First-principles data

orthorhombic ordered Sn$_{0.25}$Ge$_{0.75}$O$_2$ (space group C222) was studied in revTPSS, where its V/N equals 11.6 Å^3/atom.

Within PBE+D3, Ga3PAs2 (space group Imm2) is found to have a V/N of 22.6 Å^3/atom.

Within PET-MAD-S 1.6 (machine-learned potential), monoclinic Mg3 S1 Se5 Zn3 (space group Cm) is found to have a V/N of 23.9 Å^3/atom.

orthorhombic ordered Na$_{0.5}$Li$_{0.5}$O$_4$Cl (space group Amm2) was studied in SevenNet-0 (machine-learned potential), where its V/N equals 13.6 Å^3/atom.

Within PBE, CuPt-ordered InP$_{0.5}$As$_{0.5}$ is found to have a V/N of 27.8 Å^3/atom.

trigonal Cd2 Mn3 Te6 Zn1 (space group P312) was studied in SevenNet-l3i5 (machine-learned potential) (remark: not the ground state), where its V/N equals 26.0 Å^3/atom.

orthorhombic Cd2 Li2 Pd3 Pt9 (space group Fmm2) was studied in r2SCAN, where its V/N equals 15.1 Å^3/atom.

Within PBE, GeHfSn4N8 (space group Pm) is found to have a V/N of 16.4 Å^3/atom.

Within PBE, hexagonal Co3 Nb1 (space group P6$_3$/mmc) is found to have a V/N of 11.9 Å^3/atom.

tetragonal ordered AlSb$_{0.5}$As$_{0.5}$ (space group P$\bar{4}$m2) was studied in TPSS, where its V/N equals 26.4 Å^3/atom.

Within PET-MAD-S 1.6+D3(BJ) (machine-learned potential), trigonal Mo1 S1 Te1 (space group P$\bar{3}$m1) is found to have a V/N of 21.6 Å^3/atom.

Experiment gives As2Se3 (C2/m) a volume of 23.13 Å³/atom (diffraction). Within PBE+D3(BJ), monoclinic arsenic triselenide (space group C2/m) is found to have a V/N of 22.8 Å^3/atom.

Within PBE, triclinic B6 Ba3 O16 Sn2 (space group P$\bar{1}$) is found to have a V/N of 13.1 Å^3/atom.

Within PBE, monoclinic ordered Ge$_{1.5}$Si$_{1.5}$N$_4$ (space group C2) is found to have a V/N of 10.6 Å^3/atom.

In the lab, In2Ge2O7 (C2/m) shows a volume of 12.54 Å³/atom (diffraction). thortveitite-type indium germanate was studied in PET-OMat-S (machine-learned potential), where its V/N equals 13.5 Å^3/atom.

Within PBEsol, HfTaC2 (space group R-3m) is found to have a V/N of 11.5 Å^3/atom.

InGa2Al3As4P2 (space group P1) was studied in PBEsol, where its V/N equals 22.7 Å^3/atom.

trigonal Ge2 Mg3 N3 P3 Si1 (space group P31m) was studied in optB88-vdW, where its V/N equals 17.1 Å^3/atom.

TaP4 (space group C2/c) was studied in MACE-MPA-0 (machine-learned potential), where its V/N equals 17.1 Å^3/atom.

Within PBE+D3(BJ), orthorhombic Ag1 Br8 Ga2 Na1 (space group Amm2) (remark: doubtful) is found to have a V/N of 33.3 Å^3/atom.

When Sb2Te3 (R-3m) is measured, the volume is 31.97 Å³/atom (302 K, diffraction). Within PET-OMat-S+D3(BJ) (machine-learned potential), monoclinic antimony telluride (space group C2/m) (remark: doubtful) is found to have a V/N of 32.0 Å^3/atom.

Experiment gives PbTe (Fm-3m) a volume of 33.60 Å³/atom (diffraction). Within LAK, rock-salt PbTe (space group Fm-3m) is found to have a V/N of 37.5 Å^3/atom.

tetragonal O4 Ti1 V1 (space group I$\bar{4}$m2) was studied in MACE-MPA-0 (machine-learned potential), where its V/N equals 11.6 Å^3/atom.

tetragonal Mo3 W4 (space group I4/mmm) was studied in r2SCAN, where its V/N equals 15.8 Å^3/atom.

Within r2SCAN+D3(BJ), rhombohedral Li9 N2 P1 (space group R$\bar{3}$m) is found to have a V/N of 13.4 Å^3/atom.

Within PET-OMAD-S (machine-learned potential), zinc blende beryllium sulfide (space group F$\bar{4}$3m) is found to have a V/N of 14.2 Å^3/atom.

orthorhombic Co1 Fe1 Ni2 (space group Pmmm) was studied in EAM (force field), where its V/N equals 11.1 Å^3/atom.

Within PBEsol, monoclinic ordered HgAl$_{0.5}$In$_{1.5}$Te$_4$ (space group C2) is found to have a V/N of 33.7 Å^3/atom.

Experiment gives CaC2 (P-1) a volume of 16.32 Å³/atom (diffraction). calcium carbide-I was studied in PBEsol, where its V/N equals 15.4 Å^3/atom.

Within MACE-MPA-0 (machine-learned potential), orthorhombic Ba2 Hf1 O9 Sr1 Ti2 (space group Cmmm) is found to have a V/N of 13.4 Å^3/atom.

ScAlSe3 (space group P3m1) was studied in rev-vdW-DF2, where its V/N equals 24.6 Å^3/atom.

hexagonal Al1 C1 Nb1 Ti1 (space group P$\bar{6}$m2) was studied in PBEsol, where its V/N equals 13.9 Å^3/atom.